Computed values

When Sr2PbO4 (I4/mmm) is calculated with HSE06, the computed E_g is 2.58 eV. Measurements on Sr2PbO4 (Pbam) find an optical gap of 1.75 eV (roughly, at room temperature, by diffuse reflectance, on a powder).